Computed values

Within PET-OMat-S (machine-learned potential), AgCuZnTiSe4 (I-4, no. 82) (remark: without LO-TO splitting) is found to have a top zone-centre optical mode of 304 cm^-1.
Hf2TiN2 (R-3m, no. 166) was studied in HSE03+SOC, where its calculated band gap Eg equals 0.00 eV.
ScAlCO (P63mc, no. 186) was studied in r²SCAN, where its a-axis lattice constant equals 3.248 Å, its c-axis lattice parameter equals 10.19 Å, its density equals 3.565 g/cc and its average nearest-neighbor distance ⟨dNN⟩ equals 1.949 Å.
La2NiGa (R3m, no. 160) was studied in LDA (VWN), where its near-Fermi-level density of states (DOS, window half-width ≈ 0.2 eV) equals 1.040 states/eV per atom and its average Fermi velocity equals 2.348 10⁵ m/s.
Within LDA, K2ZnPbO4 (P2/m, no. 10) (remark: doubtful: it includes the strain energy of another functional's geometry) is found to have a formation energy of -1.54 eV per atom.
KNaCdSnS4 (I-4, no. 82) was studied in r²SCAN, where its reciprocal of the direction-averaged inverse hole effective mass equals 0.950 m₀.
Within PET-OMAD-S (machine-learned potential), MgV2S6 (C2/m, no. 12) ((001) in-plane biaxial strain of +1.5%) is found to have a V/N of 22.8 Å³ per atom.
Li4CuNBrCl (Imm2, no. 44) was studied in PBEsol, where its polycrystalline shear wave velocity equals 2.703 km/s and its θD from elastic constants equals 354.8 K.
Within PBEsol, Sr2Ga2Al (Immm, no. 71) is found to have a calculated band gap Eg of 0.00 eV.
Within AM05, Cs3LiBr4 (Pm-3m) is found to have a formation energy of -1.84 eV per atom.
Within HSE06, ordered Ga0.75Al0.25P0.5Sb0.5 (Cmm2, no. 35) is found to have a largest P–ligand distance in the first coordination shell of 2.432 Å.
Within LDA, TiMnRhGe (F-43m, no. 216) ((001) in-plane biaxial strain of +1.6%) (remark: without LO-TO splitting) is found to have a top zone-centre optical mode of 272 cm^-1.
Within PBEsol, GaAlBi2 (R3m) is found to have a formation energy of 0.08 eV per atom.
Within LDA, In3GaP3As (Pm) (-1.5% biaxial strain in the (001) plane) is found to have a V/N of 23.6 Å³ per atom.
LiTaOsGe (F-43m) (on the lattice of LiTaOsSi) was studied in r²SCAN, where its average nearest-neighbor distance ⟨dNN⟩ equals 2.618 Å and its mean Ge-site bond distance (CN = 8) equals 2.618 Å.
Within r²SCAN, BeZnSe2 (P-4m2, no. 115) (remark: without LO-TO splitting) is found to have a top zone-centre optical mode of 513 cm^-1.
Ga5AlSb5As (P3m1, no. 156) was studied in r²SCAN+rVV10, where its formation energy equals -0.23 eV per atom.
Within r²SCAN, K3PSe3S (Cm, no. 8) is found to have a calculated direct band gap of 2.717 eV.
Zn2Ga2O5 (R3m) (+3% biaxial strain in the (10-10) plane, other dimensions held) was studied in PBEsol, where its average in-plane stress (tensile positive) equals 9.929 GPa.
Within PBEsol, yttrium vanadate (YVO4) (I41/amd, no. 141) (remark: without LO-TO splitting) is found to have a top zone-centre optical mode of 900 cm^-1. When it is measured, the highest zone-centre phonon is 892 cm⁻¹ (Raman scattering).
VWO5 (Amm2, no. 38) was studied in PBEsol (remark: without LO-TO splitting), where its top zone-centre optical mode equals 737 cm^-1.
Ca2TlIO6 (R3) was studied in r²SCAN+D3(BJ) (remark: doubtful), where its effective mass of electrons equals 1.02 m₀.
rock-salt SrO (Fm-3m) (-2.4% biaxial strain in the (110) plane) was studied in LDA, where its calculated band gap Eg equals 3.04 eV. Measurements on unstrained SrO (Fm-3m) find a band gap of 5.7 eV.
CdI2-type vanadium(II) iodide was studied in DD-r²SCANH, where its magnetic moment per atom equals 1.00 μB/atom.
Hf2WS3Te3 (P3m1) was studied in rVV10, where its bulk modulus B0 equals 35 GPa.
Ca2DyS3 (P-3m1, no. 164) was studied in PET-OMat-S (machine-learned potential), where its formation energy equals -2.09 eV per atom.
Within r²SCAN, MoAs2 (C2/m) (+1.6% biaxial strain in the (001) plane) is found to have a largest As–ligand distance in the first coordination shell of 2.987 Å and a lattice strain Δd/d0 of the (001) planes of -0.974 %.
Within HSE06, RbAu3Te2 (P-3m1, no. 164) is found to have a calculated band gap Eg of 2.27 eV.
Y2InS (R-3m, no. 166) was studied in HSE06, where its wavenumber of the lowest-lying optical phonon at the Brillouin zone centre (negative if imaginary) equals 98.76 cm^-1.
Within r²SCAN, MgCuO2 (Cmme, no. 67) is found to have a wavenumber of the lowest-lying optical phonon at the Brillouin zone centre (negative if imaginary) of 143.7 cm^-1.
Within r²SCAN+D4, cubic spinel cadmium indium oxide ([001] axis strained uniaxially by -0.5%) is found to have a V/N of 13.8 Å³ per atom. As measured, unstrained CdIn2O4 (Fd-3m) has a volume of 13.75 Å³/atom (diffraction).
YRuP (P-62m) was studied in PBEsol (remark: doubtful), where its electron-phonon resistivity at 300 K equals 23.3 μΩ·cm.